## orthorhombic Mg6La4CuAg [Fmm2, no. 42]
DFT (LDA) results
electronic density of states near the Fermi level (within about 0.4 eV): 0.883 states/eV per atom

## hexagonal PbTe [P63/mmc, no. 194], uniaxial strain ε = +0.8% along [11-20]
DFT-r2SCAN results
remark: without LO-TO splitting
ω_max(Γ): 107 1/cm
lab value: unstrained PbTe (rock salt, Fm-3m): highest zone-centre phonon 18 cm⁻¹ (5 K, optical spectroscopy)